Computed values

Q: What does PBE give for Al3PAsSb in P3m1 (at 8 GPa)?
A: The volume change is -9.687 %.

Task: estimate the PBE result for CaSi in #225.
Answer: formation energy from the elements 0.22 eV per atom
Measurements on CaSi (Cmcm) find a formation enthalpy of -0.5141 eV/atom (powder, 298 K, Knudsen effusion mass spectrometry and microbalance).

Task: estimate the PBEsol+SOC result for a sheet of TaMo₃S₈.
Answer: work function 5.84 eV

Task: estimate the mBJ result for CuMnO2 in P-1 (at 3 GPa).
Answer: net magnetic moment μ 0.00 μB/atom

Q: What does vdW-DF give for RhCo in #187 (biaxially strained by -1.2% in the (101̄0) plane)?
A: The V/N is 13.3 A^3/atom.

Task: estimate the MACE-MPA-0 (machine-learned potential) result for TaNbC2 in R-3m (+3.6% biaxial strain in the (0001) plane, other dimensions held).
Answer: strain energy 67.01 meV/atom and mean in-plane stress (negative in compression) 23.83 GPa

Q: What does PBEsol give for PC₂N in #17?
A: The formation energy from the elements is 0.81 eV per atom.

Task: estimate the PET-OMat-S (machine-learned potential) result for MoCoSi in #216 (remark: without LO-TO splitting).
Answer: highest phonon wavenumber at q = 0 (without LO–TO splitting) 318 cm-1

Task: estimate the rigid-ion Morse (force field) result for Si2GeO6 in C2 (-1.5% biaxial strain in the (001) plane).
Answer: strain energy 1.494 meV/atom and mean in-plane stress (negative in compression) -1.185 GPa

Task: estimate the r²SCAN result for In₃PAs₂ in #25.
Answer: formation energy from the elements -0.38 eV per atom

Q: What does r²SCAN give for Pd5NiTe6 in P-3m1 (on the lattice of Cr5NiTe6)?
A: The DOS within ~0.4 eV of EF is 0.577 states/eV per atom.

Task: estimate the PBEsol result for Sn₃N₄ in #159.
Answer: shear modulus (VRH average) 43.96 GPa, E_Hill 117.3 GPa, elastic stiffness constant C11 178.8 GPa, elastic stiffness constant C12 90.38 GPa and elastic stiffness constant C13 84.54 GPa
Experimentally, Sn3N4 (γ, spinel, Fd-3m) has a shear modulus of 64 GPa (nanoindentation).

Q: What does MACE-MPA-0 (machine-learned potential) give for Nb₂MoN₃ in #71?
A: The formation energy from the elements is -0.65 eV per atom.

Q: What does SevenNet-l3i5 (machine-learned potential) give for In₂AsSb in #115 (at p = 4.5 GPa) (remark: without LO-TO splitting)?
A: The highest phonon wavenumber at q = 0 (without LO–TO splitting) is 204 cm-1.

Q: What does HSE06@PBE give for SnGeSeTe in #6?
A: The computed direct gap Eg,dir is 0.962 eV.

Q: What does r2SCAN+rVV10 give for Al₄Se₃S in #156?
A: The elastic stiffness constant C13 is 9.40 GPa, the elastic stiffness constant C33 is 34.36 GPa and the elastic stiffness constant C44 is 8.36 GPa.

Q: What does SevenNet-0 (machine-learned potential) give for Fe₈CuNi₃ in #164?
A: The bulk modulus B is 85 GPa.

Q: What does rev-vdW-DF2 give for ZnFeSe₂ in #115 (remark: not the ground state)?
A: The DOS within ~0.2 eV of EF is 0.878 states/eV per atom, the average vF is 1.462 10⁵ m/s, the spin polarization near EF is -75.59 % and the largest atomic spin magnetic moment is 3.185 μ_B.

Q: What does MACE-MPA-0 (machine-learned potential) give for YSc₆AlN₈ in #25 (+1.5% shear deformation between [001] and [100])?
A: The strain energy is 0.946 meV/atom and the shearing stress (τ) is 1.744 GPa.

Task: estimate the PBE result for cuprokalininite (CuCr₂S₄) (initial structure: Fd-3m).
Answer: DOS within ~0.4 eV of EF 0.409 states/eV per atom, spin polarization near EF 81.49 %, largest atomic spin magnetic moment 2.557 μ_B and relative energy vs. the I41/amd polymorph 0.000 meV/atom

Task: estimate the PBE result for delta-TiH2 in Fm-3m.
Answer: unit-cell parameter a 4.423 Å, density 3.830 g/cm³ and mean nearest-neighbour distance 1.915 Å
Measurements on it find a = 4.454 Å (high-temperature form, above 37 C) and a density of 3.752 g/cm³ (fcc).

Task: estimate the optB88-vdW result for Au₃Zn in #221 (remark: without LO-TO splitting).
Answer: highest phonon wavenumber at q = 0 (without LO–TO splitting) 166 cm-1

Task: estimate the PBEsol result for AlIn3N4 in P-43m (remark: doubtful).
Answer: hole effective mass (harmonic mean over directions) 0.939 mₑ

Task: estimate the PBE result for zinc-blende GaP in F-43m (+1.2% biaxial strain in the (001) plane).
Answer: computed direct gap Eg,dir 1.394 eV
In experiments on unstrained GaP (F-43m), the smallest direct gap is 2.78 eV (298 K, at zone centre).

Q: What does r2SCAN+rVV10 give for In₃GaPSb₃ in #25?
A: The V/N is 30.7 A^3/atom.

Q: What does PBE give for ZrCd in P4/nmm?
A: The formation energy from the elements is -0.12 eV per atom.

Task: estimate the r²SCAN result for NaSi in #142.
Answer: computed direct gap Eg,dir 1.028 eV

Task: estimate the HSE06 result for a sheet of WS₂ (under an in-plane biaxial strain of +3%).
Answer: computed direct gap Eg,dir 2.063 eV

Q: What does r²SCAN give for BeGeCTe in #24 ([100] axis strained uniaxially by -2.4%)?
A: The DOS within ~0.2 eV of EF is 0.098 states/eV per atom, the strain energy is 3.131 meV/atom and the tension-positive uniaxial stress is -2.335 GPa.

Task: estimate the HSEsol result for SrTiO3 in R3m.
Answer: computed Eg 3.36 eV
Experimentally, SrTiO3 (cubic perovskite, Pm-3m) has a band gap of 3.2 eV.

Q: What does GLLB-SC give for Zn3S2Se in P3m1 (+2.4% biaxial strain in the (11-20) plane)?
A: The average electron effective mass is 0.16 mₑ.

Q: What does PBE give for PtSi in #59 (at p = 8 GPa)?
A: The V/N is 14.3 A^3/atom.
Experiment gives PtSi (Pnma) at ambient pressure a volume of 14.79 Å³/atom (diffraction).